Simulation summary

PbTe (P63/mmc) | LDA (remark: without LO-TO splitting) | ω$_{max}$(Γ): 111 cm-1; vs lab value: PbTe (Fm-3m): highest zone-centre phonon 31.69 cm⁻¹ (300 K, zone-centre TO phonon)
VCu$_3$ (Fm-3m) | r2SCAN (remark: without LO-TO splitting) | ω$_{max}$(Γ): 265 cm-1
TiNi (P4/nmm) | PET-OMat-S (machine-learned potential) (remark: without LO-TO splitting) | ω$_{max}$(Γ): 272 cm-1
TaPd$_2$ (Immm), +1.2% biaxial strain in the (001) plane | PBEsol (remark: without LO-TO splitting) | ω$_{max}$(Γ): 209 cm-1
PbCd5S6 (R3), on the lattice of PbCd5Se6 | PBEsol (remark: without LO-TO splitting) | ω$_{max}$(Γ): 251 cm-1
Cu$_2$TeBr$_6$ (R-3) | rev-vdW-DF2 (remark: without LO-TO splitting) | ω$_{max}$(Γ): 208 cm-1
In$_2$AlGaTe$_6$ (P1) | r2SCAN (remark: without LO-TO splitting) | ω$_{max}$(Γ): 330 cm-1
CdHg3Se2Te2 (Cmm2) | Stillinger-Weber (force field) (remark: without LO-TO splitting) | ω$_{max}$(Γ): 223 cm-1
rhombohedral BaTiO$_3$ (R3m), at 16 GPa | PET-OMAD-S (machine-learned potential) (remark: without LO-TO splitting) | ω$_{max}$(Γ): 517 cm-1; vs lab value: BaTiO3 (R3m) at ambient pressure: highest zone-centre phonon 522 cm⁻¹ (single crystal, Raman scattering)
Ta3PtN (Pm-3m), on the lattice of V3PtN | SevenNet-0 (machine-learned potential) (remark: without LO-TO splitting) | ω$_{max}$(Γ): 541 cm-1
HgSc4As4Se (R3m), +3% uniaxial strain along [11-20] | PBEsol (remark: without LO-TO splitting) | ω$_{max}$(Γ): 292 cm-1
LaAu$_2$Si$_2$ (I4/mmm) | vdW-DF2 (remark: without LO-TO splitting) | ω$_{max}$(Γ): 387 cm-1
ilmenite-type TiNiO$_3$ | MACE-MPA-0 (machine-learned potential) (remark: not the ground state; without LO-TO splitting) | ω$_{max}$(Γ): 676 cm-1; vs lab value: highest zone-centre phonon 705 cm⁻¹ (powder, Raman spectroscopy)
CF$_5$NS$_2$ (P-1) | HSE06+D3(BJ) (remark: without LO-TO splitting) | ω$_{max}$(Γ): 2013 cm-1
AuAlS$_2$ (R-3m) | PET-OMAD-S (machine-learned potential) (remark: without LO-TO splitting) | ω$_{max}$(Γ): 464 cm-1
Cd$_2$AgGaTe$_4$ (I-42m) | r2SCAN (remark: without LO-TO splitting) | ω$_{max}$(Γ): 193 cm-1